Within DFT (PBE), OSYb2 [P4/mmm, #123] is found to have a me* of 0.35 m₀.

S3W [Pm-3m, #221] was studied in DFT (PBEsol), where its C44 equals 20.22 GPa, its Voigt-Reuss-Hill Poisson ratio ν_VRH equals 0.324, its isotropic aggregate VP equals 5.838 km s⁻¹, its isotropic aggregate VS equals 2.980 km s⁻¹ and its θD from the mean sound velocity equals 340.1 K.

Within PET-MAD-S 1.6 (machine-learned potential), Ge2MgN4Sn [Cm, #8] (remark: without LO-TO splitting) is found to have a highest Γ-point phonon frequency of 856 cm-1.

Within HSE06 hybrid DFT, Hf2N2O [C2/c] (-3% biaxial strain in the (001) plane, other dimensions held) is found to have a theoretical bandgap of 3.22 eV.

GeSn2C2 [Imm2] (at 1 GPa) was studied in rev-vdW-DF2, where its longest C–X distance (X = first-shell neighbor) equals 1.886 Å and its relative volume variation equals -1.646 %.

GeSi11 [R3, #146] was studied in r2SCAN meta-GGA, where its me* equals 0.27 m₀.

Cu3Au-type Pt3Ti was studied in DFT (PBEsol), where its formation energy per atom equals -0.88 eV per atom.

LaO6SbSc2 [R32, #155] was studied in DFT (PBE), where its density equals 5.550 g cm⁻³, its avg. NN distance rNN equals 2.143 Å, its a equals 5.757 Å, its c-axis length equals 13.97 Å and its average distance from the Sb site to its 3 nearest neighbors equals 2.237 Å.

O5Ta2 [Pmmn, #59] ((100) plane strained biaxially by +1.5%) was studied in DFT (PBEsol) (remark: doubtful), where its me* equals 0.47 m₀.

O6SnSr2Zr [P4/mmm, #123] was studied in HSE06@PBE, where its theoretical direct gap Eg,dir equals 5.169 eV.

Br3Li2 [R-3c, #167] was studied in DFT (PBE), where its DOS within ~0.2 eV of EF equals 1.176 states/eV per atom.

BrHg [I4/mmm, #139] (uniaxial [100] strain of -0.8%) was studied in MACE-MPA-0+D3(BJ) (machine-learned potential), where its volume equals 31.5 A^3/atom. Experiment gives unstrained BrHg (I4/mmm) a volume of 30.00 Å³/atom (diffraction).

Within DFT (PBEsol), CoPd [C2/m] is found to have a DOS within ~0.2 eV of EF of 1.191 states/eV per atom, a Fermi velocity averaged over the Fermi surface of 2.646 10⁵ m/s, a spin polarization P close to the Fermi level of -77.78 % and a maximum local spin moment of 1.966 μB. Measurements on Co0.5Pd0.5 (alloy, Fm-3m) find an ordered moment of 1.97 μB (for Co, magnetic diffuse neutron scattering).

F5Mo2 [C2/c, #15] was studied in r2SCAN meta-GGA (remark: not the ground state), where its maximum local spin moment equals 2.120 μB.

SiP2O7 [P63/m] was studied in DFT (PBE), where its a equals 4.788 Å, its c-axis length equals 12.12 Å, its density equals 2.789 g cm⁻³ and its avg. NN distance rNN equals 1.555 Å. Experiment gives SiP2O7 (AIII, monoclinic, P21/c) a density of 3.046 g/cm³ (single crystal, X-ray density, X-ray diffraction).

cubic EuO3Ti (in the LaTiO3 lattice) was studied in DFT (PBEsol), where its magnetization M equals 1.37 μB per atom. Measurements on unstrained EuO3Ti (I4/mcm) find a saturation moment per atom of 1.386 μB (powder, in a saturating field, 1.3 K, saturation magnetisation above 1.4 T).